First-principles data

Pb4Sn2S5Se in #6, As at the S position (As_S) (site 1 of 5), 1 out of 20 by rVV10 => lattice parameter along the a axis 6.100 angstrom, unit-cell edge length b 4.251 angstrom, c lattice constant 12.73 angstrom, average nearest-neighbor distance at the 6-coordinate dopant site 2.987 angstrom, relative change in volume per atom 0.316 %
GaAlBAs3 in #8 by optB88-vdW => theoretical max. energy gap near E_F 0.719 eV, theoretical highest occupied to lowest unoccupied eigenvalue gap 0.719 eV
PbSn4S5 (100) in #79, slab thickness = 13.7 Å by LDA => electron affinity χ 3.80 eV
Cd5ZnSTe5 in #156, neutral antisite S on the Te sublattice (S_Te) (site 2 of 5), simulation box of 36 atoms by r2SCAN => avg. 1NN radial relaxation around the defect (+ outward, − inward) -0.233 angstrom, largest atomic shift in the host crystal 0.247 angstrom
Ag2CuSn in #123, neutral Cu vacancy defect (Vac_Cu), simulation box of 32 atoms by optB88-vdW => density of states N(E) averaged over approximately E_F ± 0.4 eV 0.307 states/eV per atom
CaInGe in #194, Ta at the Ca position (Ta_Ca) (next to 6 Ge), 1 out of 12 by PET-MAD-S 1.6 (machine-learned potential) => energy of substitution 3.69 eV
SnPt2Se6 in #162 by rev-vdW-DF2 (remark: doubtful: the gap is so narrow that the bands may be inverted) => electron band mass 0.53 m_0
PdNi2Al3 in P4/mmm, (110) surface, 8.2 Å film by PET-OMat-S (machine-learned potential) => specific surface energy 1.40 J/m^2
SmSF in P4/nmm by SevenNet-0 (machine-learned potential) => cell volume per atom 17.5 Å^3/atom [observed: volume 17.29 Å³/atom (diffraction)]
Ni6In2SnSb in #3, Al at the In position (Al_In) (site 2 of 2), 1 out of 6 by r2SCAN => lattice parameter along the a axis 4.150 angstrom, unit-cell edge length b 7.180 angstrom, c lattice constant 5.096 angstrom, average nearest-neighbor distance at the 8-coordinate dopant site 2.599 angstrom, relative change in volume per atom -1.233 %
MgRhGa in #157, Sn at the Mg position (Sn_Mg), 1 out of 9 by PBEsol => density of states N(E) averaged over approximately E_F ± 0.4 eV 0.388 states/eV per atom
GdGa2 (11-20) in #191, slab thickness = 8.4 Å by r2SCAN => magnetization M 2.52 μ_B/atom
Y2NiGe3 in #191, Fe at the Ni position (Fe_Ni), 1 out of 4 by HSE06 => density of states N(E) averaged over approximately E_F ± 0.4 eV 0.299 states/eV per atom, spin polarization ratio near the Fermi energy -3.55 %, maximum site-projected spin moment 2.550 μB
Pt3Ti2NiAl9 in #146 by LDA => heat of formation -0.53 eV/atom
Ni6AgCu in #2 by r2SCAN+rVV10 => density of states N(E) averaged over approximately E_F ± 0.4 eV 0.999 states/eV per atom, spin polarization ratio near the Fermi energy -68.50 %, maximum site-projected spin moment 0.746 μB
MgHg2ZnS4 in R3m, (11-20) surface, 10.1 Å film by HISS => electron affinity χ 4.02 eV
La4N2Se3 in #15, P at the N position (P_N), 1 out of 8 by HSE06 => theoretical max. energy gap near E_F 1.938 eV, theoretical highest occupied to lowest unoccupied eigenvalue gap 1.938 eV
V4Rh4Co in #139, Pd at the Rh position (Pd_Rh), 1 out of 12 by HISS (remark: doubtful: the cell isn't fully relaxed) => density of states N(E) averaged over approximately E_F ± 0.4 eV 0.525 states/eV per atom
LaTaO4 in Cmc21, Sc substituting for Ta, 1 in 4 by HSE06 => theoretical max. energy gap near E_F 2.182 eV, theoretical highest occupied to lowest unoccupied eigenvalue gap 1.990 eV, net spin magnetization integrated over the cell 2 μB, maximum site-projected spin moment 0.816 μB
cubic Laves phase TbAl2, Y at the Tb position (Y_Tb), doped with 25% yttrium by r2SCAN => net spin magnetization integrated over the cell 19.41 μB, maximum site-projected spin moment 6.006 μB
CrIn2SbO8 in #65, Cl at the O position (Cl_O) (next to 1 Cr), 1 out of 16 by r2SCAN+rVV10 => net spin magnetization integrated over the cell 3 μB, maximum site-projected spin moment 1.674 μB
RhCu3Al6 in P3m1 by SG4 => density of states N(E) averaged over approximately E_F ± 0.2 eV 0.187 states/eV per atom
Y2Ni3Cu in #194, neutral Y vacancy defect (Vac_Y), simulation box of 36 atoms by HSE06 => density of states N(E) averaged over approximately E_F ± 0.4 eV 0.382 states/eV per atom
CdCrF6 in R-3, Ga substituting for Cd, 1 in 4 by PBEsol => net spin magnetization integrated over the cell 9 μB, maximum site-projected spin moment 1.931 μB